Calculations on Bi on the La site in orthorhombic LaScO3 (1 in every 8 substituted) with PBEsol0 yield a theoretical widest gap near the Fermi level of 5.809 eV and a theoretical gap between filled and empty levels of 5.809 eV. Measurements on undoped LaScO3 (Pnma) find a band gap of 6.0 eV (onset of optical conductivity). With HSE06@PBE, we obtain for Pb on the Al site in layered α-LiAlO2 (+1% biaxial strain in the (0001) plane (cubic {111}), 1 in 13 substituted) (remark: doubtful) a theoretical widest gap near the Fermi level of 3.318 eV.